Simulation summary

With r2SCAN, we obtain for Ta2GeSi3 (space group C2) a volume of 15.0 Å³/atom.
With TPSS, we obtain for magnesium mercury manganese telluride (MgHg₂MnTe₄) (space group P-4m2) (remark: not the ground state; doubtful: it includes the strain energy of another functional's geometry) a ΔH_f of -0.31 eV per atom.
Calculations on CaTi₂Ir₂ intermetallic (space group I4/mmm) (at p = 2.5 GPa) with HSE06 yield a calculated energy band gap of 0.00 eV.
Calculations on Mn2N (space group Pnnm) with PBEsol yield a polycrystalline longitudinal sound velocity of 7.254 km s⁻¹, a v_t (polycrystal) of 3.926 km s⁻¹ and a Debye temperature from elastic constants of 621.0 K.
Calculations on ordered Hf₀.₅Zr₀.₅Br₄ (space group P2) with rVV10 yield an isotropic shear modulus μ (Hill approximation) of 7.76 GPa, a Young's modulus (Voigt–Reuss–Hill average) of 19.89 GPa, a maximum zone-centre vibrational frequency of the computational cell of 270.1 cm⁻¹, a ΔH_mix relative to ZrBr₄ (P2/c) and HfBr₄ (P2/c) of -0.083 meV per atom and an isotropic Poisson ratio (VRH) of 0.281.
Calculations on RbLiMgSe2 (space group I-4m2) with r2SCAN yield an electron effective mass m* of 0.25 m_0.
With r2SCAN, we obtain for Mg6 S1 Se2 Te3 (space group Pm) (biaxially strained by +1.2% in the (100) plane) a d_max from S to its first coordination shell of 2.545 Å and a lattice strain Δd/d_0 of the (100) planes of -1.196 %.
With PET-MAD-S 1.6 (machine-learned potential), we obtain for TiNbAl (space group P63/mmc) a lowest optical-branch frequency at the BZ center (negative for an imaginary mode) of 105.1 cm⁻¹.
Calculations on ZrAg₂Ga intermetallic (space group I4/mmm) with r²SCAN+SOC yield a calculated energy band gap of 0.00 eV.
With r²SCANh, we obtain for B1 N1 (space group P-6m2) (uniaxial [1-100] strain of -4.5%, laterally clamped) a calculated E_g (direct) of 5.960 eV. As measured, B1 N1 (hexagonal (h-B1 N1), P63/mmc) has a smallest direct gap of 6.4 eV (film, 300 K, photocurrent spectroscopy).
With PBEsol, we obtain for CsTlInNbTe4 (space group I222) (remark: doubtful) a mean electronic dielectric constant ε_∞ of 9.644 and a mean long-wavelength refractive index of 3.106.
With SCAN0, we obtain for tI16-B₂CO (at p = 5 GPa) a calculated E_g (direct) of 6.081 eV.